DFT results

Al₃GaN₄ (P3m1) by DFT-PBE -> unit-cell parameter a 3.150 Å, lattice parameter c 20.32 Å, calculated density 3.931 g/cm³, nearest-neighbor distance averaged over all atoms 1.914 Å, min. Al–1NN distance 1.909 Å, maximum distance from Al to its first-shell neighbors 1.913 Å
trigonal Te, under uniaxial strain of +0.5% in the [1-100] direction by PBE+D3(BJ) -> unit-cell parameter a 4.329 Å, lattice parameter c 5.966 Å, calculated density 6.586 g/cm³, mean transverse normal strain -0.139 %; vs experiment: unstrained Te (hexagonal (trigonal symmetry), P3121): density = 6.24 g/cm³ (298 K); unstrained Te (hexagonal, helical chains, P3121): a = 4.45, c = 5.95 Å (295 K)
AlB₅N₆ (R32), under biaxial strain of -2% in the (0001) plane by PBE+D3(BJ) -> unit-cell parameter a 4.436 Å, lattice parameter c 19.35 Å, calculated density 2.494 g/cm³, nearest-neighbor distance averaged over all atoms 1.457 Å, min. Al–1NN distance 1.696 Å, maximum distance from Al to its first-shell neighbors 1.696 Å
NbWS₃Se (P3m1) by rev-vdW-DF2 -> unit-cell parameter a 3.280 Å, lattice parameter c 12.38 Å, calculated density 6.507 g/cm³, nearest-neighbor distance averaged over all atoms 2.467 Å
ErNi₁₀Si₂ (P4/nmm) by DFT-PBE -> unit-cell parameter a 8.142 Å, lattice parameter c 4.659 Å; vs experiment: a = 8.168, c = 4.656 Å (diffraction)
fcc Rh by DFT-PBEsol -> unit-cell parameter a 3.783 Å, calculated density 12.62 g/cm³, nearest-neighbor distance averaged over all atoms 2.675 Å, min. Rh–1NN distance 2.675 Å, maximum distance from Rh to its first-shell neighbors 2.675 Å; vs experiment: a = 3.79 Å (fcc, 298 K), density = 12.41 g/cm³ (wrought metal)
1T-HfS₂ (P-3m1) by PBE+D3(BJ) -> unit-cell parameter a 3.605 Å, lattice parameter c 5.747 Å, calculated density 6.229 g/cm³, nearest-neighbor distance averaged over all atoms 2.541 Å, smallest separation between any hafnium atom and another atom 2.541 Å; vs experiment: a = 3.63, c = 5.854 Å (1T), density = 6.03 g/cm³ (hexagonal, theoretical density)
Ga₂TeSe (P-3m1), under biaxial strain of +2% in the (0001) plane by PBE+D3(BJ) -> unit-cell parameter a 4.012 Å, lattice parameter c 16.07 Å, calculated density 5.130 g/cm³, nearest-neighbor distance averaged over all atoms 2.530 Å, min. Se–1NN distance 2.551 Å, maximum distance from Se to its first-shell neighbors 2.551 Å
infinite-layer SrFeO₂ (P4/mmm), nonmagnetic calculation by DFT-PBE -> unit-cell parameter a 3.769 Å, lattice parameter c 3.678 Å, calculated density 5.576 g/cm³, nearest-neighbor distance averaged over all atoms 2.072 Å; vs experiment: SrFeO2 (P4/mmm): a = 3.991, c = 3.475 Å (295 K, synchrotron powder X-ray diffraction)
KLaTiNbO₆ (F-43m), pressure: 2.5 GPa by DFT-PBEsol -> unit-cell parameter a 7.857 Å, calculated density 5.679 g/cm³, nearest-neighbor distance averaged over all atoms 2.120 Å, average Ti-site bond length (6 nearest neighbors) 1.953 Å
Sn₂Al (I4/mmm), under uniaxial strain of -3% in the [110] direction by DFT-PBE -> unit-cell parameter a 3.418 Å, lattice parameter c 12.62 Å, calculated density 5.973 g/cm³, nearest-neighbor distance averaged over all atoms 3.001 Å, min. Sn–1NN distance 3.001 Å, maximum distance from Sn to its first-shell neighbors 3.139 Å
MoFeGa (I4mm), under uniaxial strain of +3.6% in the [001] direction by DFT-PBEsol (remark: doubtful) -> unit-cell parameter a 2.796 Å, lattice parameter c 10.02 Å, calculated density 9.396 g/cm³, nearest-neighbor distance averaged over all atoms 2.502 Å, min. Ga–1NN distance 2.485 Å, maximum distance from Ga to its first-shell neighbors 3.096 Å
SrLa₂SnO₆ (P2₁/c), pressure: 1.5 GPa by DFT-PBEsol -> unit-cell parameter a 9.043 Å, unit-cell parameter b 5.633 Å, lattice parameter c 5.978 Å, calculated density 6.328 g/cm³, nearest-neighbor distance averaged over all atoms 2.167 Å, min. La–1NN distance 2.240 Å
FeB-type ZrSi by DFT-r2SCAN -> unit-cell parameter a 7.007 Å, unit-cell parameter b 3.794 Å, lattice parameter c 5.314 Å, calculated density 5.609 g/cm³, nearest-neighbor distance averaged over all atoms 2.601 Å, smallest separation between any zirconium atom and another atom 2.739 Å; vs experiment: a = 6.993, b = 3.784, c = 5.3 Å (powder, Debye-Scherrer XRD, on the paper's own axes), density = 5.56 g/cm³ (B27 orthorhombic)
SnZnS₂ (R-3m), under uniaxial strain of +1% in the [0001] direction by rev-vdW-DF2 -> unit-cell parameter a 3.843 Å, lattice parameter c 47.16 Å, calculated density 4.099 g/cm³, nearest-neighbor distance averaged over all atoms 2.466 Å, min. Zn–1NN distance 2.299 Å, maximum distance from Zn to its first-shell neighbors 2.299 Å
CoPdGe₂ (Pmn2₁), under uniaxial strain of +1.5% in the [100] direction by DFT-PBEsol -> unit-cell parameter a 3.453 Å, unit-cell parameter b 5.457 Å, lattice parameter c 6.071 Å, calculated density 9.018 g/cm³, nearest-neighbor distance averaged over all atoms 2.383 Å, min. Pd–1NN distance 2.376 Å